Computed values

According to HSE06 hybrid DFT, chalcopyrite cadmium silicon arsenide [I4̄2d, No. 122] has a cell volume per atom of 24 Å³/atom.
At the perturbation theory (r2SCAN) level, ZnIr2Se4 [Fd-3m] (temperature: 600, bands: hse06, carriers: electrons, doping: 19) shows a high-frequency dielectric constant used as input to AMSET of 12.4.
At the an index that was given by hand level, Cd₂SbAs₃ [C2, No. 5] (gap: HSE06, wavelength: 365, period: 100, width: 30, height: 150) (remark: with an index that was given by hand) shows a wire-grid transmission for the passed polarisation at 365 nm of 58 %, a n_film(365 nm) of 4.00 and a thin-film extinction coefficient (k) at λ = 365 nm of 2.44.
At the r2SCAN+D4 level, W2SeS3 [P-6m2] shows a shear modulus μ of 32 GPa and a modulus of elasticity in tension of 80 GPa.
According to DD-RSH-CAM, Al₄BeS₇ [Cc, No. 9] has a theoretical difference between the lowest direct and fundamental band gaps (E_dir − Eg) in DD-RSH-CAM of 0.06 eV.
According to r2SCAN meta-GGA, Fe₁₂Y₁₁C₁₈ [Pmm2, No. 25] has a calculated density of 5.90 g cm⁻³, a decomposition energy (negative if stable) of 204 meV/atom, an atomisation energy per atom of 5.93 eV per atom and a N(EF) of 0.16 per eV per atom.
According to HSE06 hybrid DFT, Ga₂Pt₂O₇ [C2/m, No. 12] has a theoretical band gap of 3.5 eV.
According to r2SCAN+rVV10, Ga₂InN₃ [Cmc2₁, No. 36] has a calculated density of 6.53 g cm⁻³, a decomposition energy (negative if stable) of 30 meV/atom and an atomisation energy per atom of 4.35 eV per atom.
According to r2SCAN meta-GGA, AlBiSe₂ [I4/mcm, No. 140] has a magnetization M of 0.0 μB per atom.
Measurements on NbSbO4 (Pna21) find a volume of 13.47 Å³/atom (diffraction). According to r2SCAN meta-GGA, NbSbO₄ [Pna2₁, No. 33] has a cell volume per atom of 14 Å³/atom.
According to GGA-PBEsol, Li₂Si₁₃C₁₃ [P3m1, No. 156] has a theoretical minimum direct band gap of 1.69 eV.
At the r2SCAN meta-GGA level, BeWN2 [P63mc] shows an incompressibility of 307 GPa.